At the GGA-PBE level, CaF2-type nickel disilicide shows a mean density of states in a window of roughly ±0.2 eV centred on E_F of 0.295 states/eV per atom and a ⟨v_F⟩ of 6.661 10⁵ m/s. At the r²SCAN level, TlNbS3 (space group Pnma) shows an E_form of -0.93 eV/atom. According to HSE03, dipotassium sodium hexafluoroaluminate (space group Fm-3m) ((111) in-plane biaxial strain of -2%) has a calculated minimum direct energy gap of 9.263 eV. According to r2SCAN0, Li3LaBi2 (space group P-3m1) has a calculated minimum direct energy gap of 1.866 eV. According to r2SCAN+rVV10, HgPbSe₂ (space group P4mm) (pressurized to 2 GPa) (remark: doubtful) has a mean density of states in a window of roughly ±0.2 eV centred on E_F of 0.277 states/eV per atom and a ⟨v_F⟩ of 7.105 10⁵ m/s. At the EAM (force field) level, hcp Ag (space group P63/mmc) shows a volume of 17.2 A^3/atom. As measured, it has a volume of 17.81 Å³/atom (diffraction). At the GGA-PBE level, HfZrGe₂O₈ (space group Pmmm) ((001) in-plane biaxial strain of -1%) shows an a of 3.061 Å, a unit-cell parameter b of 6.601 Å, a unit-cell edge length c of 6.740 Å, a ρ of 6.621 g/cm3, an average distance from each atom to its closest neighbor of 1.975 Å and a d_min(Hf–first shell) of 2.038 Å. According to Tersoff (force field), orthorhombic tridymite (SiO2) (space group C2221) has a volume of 15.7 A^3/atom. In the lab, SiO2 (C2221) shows a volume of 15.08 Å³/atom (diffraction). At the SCAN level, Hf₂Nb₂TiC₅ (space group I4mm) (pressurized to 4 GPa) shows a mean density of states in a window of roughly ±0.2 eV centred on E_F of 0.254 states/eV per atom. According to SevenNet-l3i5 (machine-learned potential), Ba₂TiCrO₆ (space group P4/mmm) (remark: without LO-TO splitting) has a top zone-centre optical mode of 474 cm⁻¹. At the GGA-PBEsol level, WVO₄ (space group Cmmm) shows a mean density of states in a window of roughly ±0.2 eV centred on E_F of 0.485 states/eV per atom, a degree of spin polarisation around E_F of 53.59 % and a max. atomic spin moment m_s of 1.359 Bohr magnetons. At the PET-OMat-S (machine-learned potential) level, double perovskite strontium magnesium tungstate (space group I4/m) shows a volume of 12.9 A^3/atom. According to GGA-PBE, NaLi₃Ta₂Nb₂O₁₂ (space group Cm) has an a of 13.47 Å, a unit-cell parameter b of 6.878 Å, a unit-cell edge length c of 7.732 Å, a ρ of 4.319 g/cm3, an average distance from each atom to its closest neighbor of 1.915 Å and a β (conventional cell) of 122.8 degrees. According to MACE-MPA-0 (machine-learned potential), LaGdRu₆Sn₄ (space group P6/mmm) has a volume of 20.0 A^3/atom. At the PBE+D3 level, antifluorite Li2Se (space group Fm-3m) shows a lowest optical-branch frequency at the BZ center (negative for an imaginary mode) of 302.4 cm⁻¹. According to PET-OMat-S (machine-learned potential), CsCl-type ScRh has a volume of 16.9 A^3/atom. In the lab, ScRh (Pm-3m) shows a volume of 16.45 Å³/atom (diffraction). At the GGA-PBE level, ordered MnSe₀.₂₅Te₀.₇₅ (space group P-6m2) (remark: not the ground state) shows a net magnetization of 1.97 μB per atom. According to PBE+D3, Na₂Ba₆BiSbO₁₂ (space group R-3) (remark: doubtful: it includes the strain energy of another functional's geometry) has an E_form of -2.40 eV/atom. At the GGA-PBE level, NiAs-type manganese telluride shows a volume of 23.5 A^3/atom. Measurements on it find a volume of 25.70 Å³/atom (300 K, diffraction). At the GGA-PBEsol level, LiPdGa₂ (space group Fm-3m) (ε_biax = +2.4% in the (001) plane, all other strains zero) shows a mean density of states in a window of roughly ±0.2 eV centred on E_F of 0.260 states/eV per atom, a ⟨v_F⟩ of 10.01 10⁵ m/s, an elastic strain energy of 9.853 meV/atom and an average in-plane stress (σ_xx + σ_yy)/2 (tensile > 0) of 4.500 GPa. According to GGA-PBE, rhombohedral barium titanate (space group R3m) (uniaxial ε_[0001] = -1.5%, ε_⊥ = 0) has an elastic strain energy of 2.201 meV/atom and a uniaxial stress (tension positive) of -3.208 GPa. At the GGA-PBEsol level, Ba₂TiSnO₆ (space group Pmm2) shows an a of 4.049 Å, a unit-cell parameter b of 8.051 Å, a unit-cell edge length c of 4.100 Å, a ρ of 6.675 g/cm3 and an average distance from each atom to its closest neighbor of 2.127 Å. According to PBEsol+SOC, MnHg (space group P4/mmm) (lattice fixed to that of PdHg) has a net magnetization of 1.83 μB per atom. According to r²SCAN, zirconium(IV) nitride (space group I-43d) has a volume of 15.9 A^3/atom.